Calculated properties

Within PBEsol, ZnLiPO4 (I-4) (+2% [001] uniaxial strain) is found to have a cell volume per atom of 11.9 A^3/atom. Measurements on unstrained ZnLiPO4 (Cc) find a volume of 11.97 Å³/atom (diffraction).
Lu2Y2La2O9 (P3m1) (+2.4% [0001] uniaxial strain) was studied in HSEsol, where its theoretical minimum direct band gap equals 5.259 eV.
Within PBE+D3, sphalerite (ZnS) (-1.5% (001) biaxial strain) is found to have a cell volume per atom of 19.4 A^3/atom. When unstrained ZnS (F-43m) is measured, the volume is 19.84 Å³/atom (diffraction).
proustite (Ag3AsS3) (-3.6% (0001) biaxial strain, out-of-plane dimension fixed) was studied in TPSS, where its orientationally averaged effective hole mass (harmonic average) equals 0.466 mₑ.